| Crystal | Symmetry | Case | Functional | Remark | Result | measured |
|---|---|---|---|---|---|---|
| orthorhombic TlP | P212121 | - | r2SCAN+rVV10 | - | density 7.41 g/cm³; cohesive energy 2.90 eV/atom | - |
| orthorhombic CsSn3BiSb2 | Pnma | temperature: 300 | Boltzmann equation in PET-MAD, on a structure that the potential relaxed and DFT didn't | - | mean lattice thermal conductivity at 300 K by the Boltzmann equation in a learned potential 0.71 W/(m K); lattice thermal conductivity in its best direction at 300 K by the Boltzmann equation in a learned potential 1.49 W/(m K); lattice thermal conductivity in its worst direction at 300 K by the Boltzmann equation in a learned potential 0.28 W/(m K); ratio of the best direction's lattice thermal conductivity to the worst's at 300 K by the Boltzmann equation in a learned potential 5.33; mean lattice thermal conductivity with one isotope of each element at 300 K by the Boltzmann equation in a learned potential 0.72 W/(m K); mean width of the phonons, as a share of their frequency, at 300 K by the Boltzmann equation in a learned potential 1.79 % | - |
| trigonal Ba3Si6O6(CN2)3N4 | P3 | - | PBE0 | - | static permittivity 7 | - |
| cubic CdSe | Pa-3 | - | HSE06 | - | volume 26 Å³ per atom | CdSe (P63mc): volume 28.05 Å³/atom (diffraction) |
| trigonal SrY5P2S4 | P-3m1 | - | r2SCAN | - | energy of formation -2.2 eV per atom | - |
| BaYAlTiO6 | Cm | - | r2SCAN | - | bulk modulus 178 GPa | - |
| orthorhombic FeGaN2 | Pna21 | - | r2SCAN | - | volume 11 Å³ per atom | - |
| tetragonal Ac2Cd3Al5 | P-4m2 | - | r2SCAN | - | volume 24 Å³ per atom | - |
| rhombohedral NaLiY3Te2Se3 | R3m | - | r2SCAN+rVV10 | - | least plasma energy over polarisations 0.16 eV; ratio of the second-greatest to the greatest of the three principal plasma energies 1; share of sunlight that a flat surface absorbs 73 %; transmittance of daylight through a film 10 nm thick 76 %; plasmonic quality −ε1/ε2 at 633 nm 0.00; reflectance at 633 nm 34 % | - |
| rhombohedral Zr(SeO3)2 | R-3 | - | r2SCAN+rVV10 | - | energy of formation -1.8 eV per atom | Zr(SeO3)2 (phase not stated): formation enthalpy -1609.5 kJ/mol (298.15 K, HF solution calorimetry) |
| tetragonal Cu2Be7SnTe10 | P-421m | - | r2SCAN | - | calculated band gap 0.2 eV | - |
| monoclinic GdCr2SbO6(11-2) surface | Pc | - | r2SCAN | may be polar | surface energy 1.4 J/m² | - |